First-principles data

[DFT (PBE)] MoWN2 (space group P3m1, No. 156), In(Mo) (site 2 of 2), doped with 12.5% indium: mean density of states in a window of roughly ±0.4 eV centred on EF = 0.372 states/eV per atom
[DFT (r2SCAN)] AlNb6SiC4 (space group P-6m2, No. 187), Cl(C) (site 2 of 2), 1 in every 16 substituted: mean density of states in a window of roughly ±0.4 eV centred on EF = 0.386 states/eV per atom
[LAK] Pd5CdAs (space group P4/mmm), Zn substituting for Pd (12-fold site), 20% Zn: mean density of states in a window of roughly ±0.4 eV centred on EF = 0.365 states/eV per atom
[r2SCAN+D3(BJ)] AlGaNP (space group Pm, No. 6), Ge(N) (next to 3 Al and 1 Ga), 1 in every 8 substituted: mean density of states in a window of roughly ±0.4 eV centred on EF = 0.123 states/eV per atom
[SCAN] TiMoNi4 (space group F-43m), neutral Ti vacancy, 24-atom cell: mean density of states in a window of roughly ±0.4 eV centred on EF = 1.058 states/eV per atom, spin polarization near EF = 5.01 %, total spin moment per cell = 9.839 μ_B, highest spin magnetic moment among all atomic sites = 0.809 μ_B
[DFT (PBEsol)] Nb2TaHfN4 (space group P3m1, No. 156), neutral Ta(Nb) (site 1 of 2), supercell of 32 atoms: mean density of states in a window of roughly ±0.4 eV centred on EF = 0.235 states/eV per atom
[DFT (PBE)] Ni: mean density of states in a window of roughly ±0.4 eV centred on EF = 1.533 states/eV per atom, spin polarization near EF = -71.62 %, highest spin magnetic moment among all atomic sites = 0.691 μ_B [experiment: ordered moment = 0.62 μB (for Ni, neutron scattering)]
[DFT (LDA)] GaZnMn6N2 (space group Fm-3m, No. 225): mean density of states in a window of roughly ±0.4 eV centred on EF = 0.901 states/eV per atom, spin polarization near EF = -5.08 %, highest spin magnetic moment among all atomic sites = 0.912 μ_B, energy of mixing ΔE_mix (reference states: Mn3GaN and Mn3ZnN, both in space group Pm-3m) = -1.860 meV per atom